{"formula": "BaAlBO₄", "sg": "I4̄", "xc": "HSE06 hybrid DFT", "calculated Eg (direct) [eV]": 6.38}
{"formula": "ScHTe", "sg": "P-6m2", "xc": "r2SCAN meta-GGA", "ΔEf [eV/atom]": -1.05}
{"formula": "LaHfO₂N", "sg": "I2₁2₁2₁", "lab value": "LaHfO2N (Pnma): band gap 3.35 eV", "xc": "HSE06 hybrid DFT", "calculated Eg (direct) [eV]": 3.96, "ρ [g cm⁻³]": 8.70, "signed distance to the hull of all other phases (positive above) [meV atom⁻¹]": 22}
{"formula": "Cs₂AgTaS₄", "sg": "Fddd", "xc": "HSEsol", "calculated band-gap energy [eV]": 3.15}
{"formula": "Mn2GeO4", "sg": "I-4", "xc": "r²SCAN+U", "largest atom-resolved magnetic moment [μ_B]": 4.06, "magnetization [T]": 0.00, "energy of the lowest non-ferromagnetic order relative to the ferromagnetic state [meV per magnetic atom]": -80.2}
{"formula": "Cs₂NbHO₃", "sg": "Cm", "xc": "r2SCAN meta-GGA", "ΔEf [eV/atom]": -2.02}
{"formula": "LiSn", "sg": "Fd-3m", "xc": "r2SCAN meta-GGA", "magnetization M [μ_B/atom]": 0.00}
{"formula": "LiPdTl₂Bi₂", "sg": "F222", "xc": "GGA-PBE", "ΔEf [eV/atom]": -0.21}
{"formula": "Tl₃WO₃F₃", "sg": "P2₁", "xc": "r²SCAN+rVV10", "bulk modulus [GPa]": 40}
{"formula": "CoTcCl₆", "sg": "P2/m", "case": "double counting: following, kelvin: 600", "xc": "PBEsol+DMFT at 600 K", "magnetic-ion share of the DOS at whichever edge of that gap has the smaller share [%]": 35}
{"formula": "Pr₄N₂Se₃", "sg": "C2/c", "lab value": "volume 24.10 Å³/atom (diffraction)", "xc": "r2SCAN meta-GGA", "mean atomic volume [Å3/atom]": 24.8}
{"formula": "Heusler Rh₂MnGe", "sg": "Fm3̄m", "lab value": "saturation moment per atom 1.07 μB (L21, spontaneous magnetisation at 4.2 or 5 K)", "xc": "GGA-PBE", "largest atom-resolved magnetic moment [μ_B]": 3.67, "magnetization [T]": 0.99, "abs(P(EF)) [%]": 25, "energy of the lowest non-ferromagnetic order relative to the ferromagnetic state [meV per magnetic atom]": 62}